ScGaN₂ [P3m1, #156] (-4.5% [1-100] uniaxial strain, lateral dimensions fixed) was studied in GGA-PBEsol, where its calculated direct band gap equals 2.513 eV.

Within HSE, BaCaAg₂P₂ [P-3m1, #164] is found to have a calculated direct band gap of 1.062 eV.

TeO₂ [C2, #5] ((100)-plane biaxial strain: -3%) was studied in HSE, where its calculated direct band gap equals 4.465 eV. When unstrained TeO2 (alpha-TeO2 (paratellurite), P41212) is measured, the smallest direct gap is 3.79 eV (powder, diffuse reflectance spectroscopy).

Within HSEsol, Mg₅Se₂Te₃ [I-4m2, #119] (uniaxially strained by +1.6% along [001]) is found to have a calculated direct band gap of 2.862 eV.

Within GW (G₀W₀@PBE), PI3 [P-1] is found to have a calculated direct band gap of 3.216 eV.

Within r²SCAN, CaMg₂P₂ [P-3m1, #164] (uniaxially strained by -2.4% along [0001]) is found to have a calculated direct band gap of 2.788 eV.

PbLaNaSeTe₂ [Cmcm, #63] was studied in GGA-PBEsol, where its calculated direct band gap equals 1.248 eV.

AuInAt4 [I-4] was studied in DD-RSH-CAM, where its calculated direct band gap equals 2.153 eV.

SrMgTe₂ [R-3m, #166] (lattice parameters set to CaMgTe₂ values) was studied in r2SCAN0, where its calculated direct band gap equals 4.230 eV.

AlSiCN [P3m1, #156] (pressure: 4 GPa) was studied in GW (G₀W₀@r2SCAN), where its calculated direct band gap equals 6.029 eV.

Within GGA-PBEsol, PdP₂ [C2/c, #15] (lattice parameters set to PdAs₂ values) is found to have a calculated direct band gap of 0.648 eV.

Within DD-r2SCANH, Sr2STe [R-3m] (on the lattice of Ba2STe) is found to have a calculated direct band gap of 3.462 eV.